compound & symmetry & case & theory & remark & result & lab value \\
\hline
Fe1 La1 O6 Sr2 & #148 & strontium-site potassium, 1 out of 6 & WC & - & net spin moment of the cell 10 μB; largest spin moment on one atom 2.425 μB & - \\
ordered SnS$_{0.5}$Se$_{1.5}$ & #156 & neutral sulfur-on-tin antisite defect (next to 6 Se), 24-site supercell, all Δμ = 0 relative to the elemental phases & DFT-LDA & doubtful: it includes the strain energy of another functional's geometry & defect formation energy 1.95 eV & - \\
tetragonal ZrOS (1 0 0) surface & #129 & 5.4 Å thick film & HSE06@PBE & - & ionization potential 6.20 eV & - \\
BaSrTi2O6 & Fm-3m & - & DFT (PBEsol) & - & highest zone-centre vibration of the computed cell 780.5 cm⁻¹ & - \\
Fe1 Ni6 Pt1 & #225 & iron-site cobalt, 1 out of 4 & AM05 & - & density of states within about 0.4 eV of the Fermi level 1.252 states/eV per atom; spin polarisation near the Fermi level -59.34 %; net spin moment of the cell 27.27 μB; largest spin moment on one atom 2.958 μB & - \\
O4 Si1 Zn2 & #55 & - & DFT-LDA & doubtful: it includes the strain energy of another functional's geometry & energy of formation -2.33 eV per atom & O4 Si1 Zn2 (R-3): formation enthalpy -1636.7 kJ/mol (298 K) \\
ordered Zr$_{0.5}$Ti$_{0.5}$Si (0 1 0) surface & #31 & 13.4 Å thick film & r²SCAN+SOC & - & density of states within about 0.2 eV of the Fermi level 0.483 states/eV per atom & - \\
Ca1 Cd2 P2 (11$\bar{2}$0) surface & #164 & 8.5 Å thick film & LAK & - & computed band gap 1.24 eV & bulk Ca1 Cd2 P2 (P-3m1): band gap 1.58 eV (powder, photoluminescence) \\
Ge2 Ta1 & #180 & germanium-site zinc, dopant: Zn, 5.56% & DFT (PBEsol) & - & density of states within about 0.4 eV of the Fermi level 0.301 states/eV per atom & - \\
Li1 Sr3 & #225 & - & DFT (r2SCAN) & - & density of states within about 0.4 eV of the Fermi level 1.059 states/eV per atom & - \\
Ga (0 1 0) surface & #64 & 11.5 Å thick film & DFT (PBEsol) & - & surface energy 1.01 J/m² & Ga (Cmce): mean surface energy 0.77 J/m² (293 K) \\
Hf1 S4 Sn1 & #74 & - & PET-OMat-S+D3(BJ) (machine-learned potential) & - & energy of formation -1.07 eV per atom & - \\
Bi1 Sb3 Sn2 Te8 & #8 & - & rev-vdW-DF2 & - & mean spacing of the layers 13.84 Å & - \\
ordered In$_{0.8}$Ga$_{0.2}$Sb (1 0 0) surface & #44 & 6.8 Å thick film & DFT (PBEsol) & - & mean distance to the nearest neighbour 2.750 Å; distance between the film's outermost nuclei 5.202 Å; shortest distance between two atoms 2.630 Å & - \\
alpha-CsCl & Pm-3m & - & DFT-LDA & - & volume 31.1 Å³ per atom & volume 34.84 Å³/atom (diffraction) \\
Ga1 Se1 Te1 Tl1 & #160 & - & PBE+D3(BJ) & - & volume 30.0 Å³ per atom & - \\